Simulation summary

| Crystal | Symmetry | System | Functional | Remark | Calculated direct band gap [eV] | measured |
|---|---|---|---|---|---|---|
| M'-TaYO4 | #13 | - | GW (G0W0 from PBEsol) | - | 6.277 | TaYO4 (C2/c): band gap 5.0 eV (transmittance) |
| trigonal ordered Ge0.625Si0.375 | #156 | - | PBE+SOC | - | 0.322 | - |
| orthorhombic SnF2 | - | - | r²SCAN | - | 4.145 | - |
| rhombohedral ZrSiC2 | #160 | - | LDA | - | 0.962 | - |
| monoclinic Zn5Mg3S4Se4 | #6 | - | HSE06@PBE | - | 2.930 | - |
| AlB7N8 | P-6m2 | - | HSE06 | - | 4.623 | - |
| trigonal ordered In0.5Ga0.5As | #156 | -0.5% isotropic strain within the (0001) plane | r²SCANh | - | 0.304 | unstrained In0.5Ga0.5As (alloy, F-43m): band gap 0.75 eV |
| triclinic SrGe2O5 | #2 | - | LDA | - | 2.472 | - |
| triclinic ordered Hf0.25Zr0.75O2 | #1 | uniaxial [001] strain of +3% | PBE | - | 3.847 | - |
| tetragonal Zn2PbMgTe4 | #115 | - | PBE+D3 | - | 1.573 | - |
| LiScSTe | Pmm2 | -3% biaxial strain in the (001) plane, other dimensions held | r²SCAN0 | doubtful: the step to a band edge, which was taken from another method's bands, may not hold here | 1.584 | - |
| rhombohedral In3ScO6 | #146 | +3% isotropic strain within the (0001) plane | WC | - | 1.752 | - |
| monoclinic ordered Hf0.75Zr0.25Se2 | #12 | -2% isotropic strain within the (100) plane | revPBE | - | 0.341 | - |
| CdI2-type NiO2 | - | +0.75% isotropic strain within the (0001) plane | r²SCAN+rVV10 | - | 1.429 | - |
| hexagonal AlGaIn2S6 | #187 | - | HSE06@PBE | - | 1.021 | - |
| vacancy-ordered double perovskite SnCs2Cl6 | - | +2% isotropic strain within the (001) plane | GLLB-SC | - | 5.033 | unstrained SnCs2Cl6 (Fm-3m): optical gap 4.53 eV (powder, diffuse reflectance) |
| orthorhombic NbInO4 | #65 | biaxially strained by +2% in the (001) plane, cell otherwise fixed | LDA | - | 1.786 | - |
| orthorhombic TaLaPb2O6 | #38 | - | PBE0@PBE | - | 5.000 | - |
| tetragonal ordered AlP0.5As0.5 | #115 | - | HSE03 | - | 1.978 | - |
| trigonal ZnCd2Se3 | #156 | +0.75% isotropic strain within the (11-20) plane | PBE | - | 0.595 | unstrained ZnCd2Se3 (alloy, P63mc): band gap 1.99 eV (295 K, photoluminescence) |
| wurtzite MgTe | - | biaxially strained by -3.6% in the (0001) plane, cell otherwise fixed | LDA | - | 2.491 | unstrained MgTe (β, wurtzite, P63mc): band gap 3.49 eV (direct) |
| cubic ordered Al0.75Ga0.25As | #215 | -1.5% isotropic strain within the (111) plane | HSE06 | - | 1.945 | unstrained Al0.75Ga0.25As (alloy, F-43m): smallest direct gap 2.42 eV (300 K, Schottky barrier photoresponse) |
| Si5GeN8 | Pm | -2.4% uniaxial strain along [010] | HSE06@PBE | - | 5.866 | - |
| trigonal ordered Ga0.5Al0.5As | #156 | - | PBE0@PBE | - | 2.187 | - |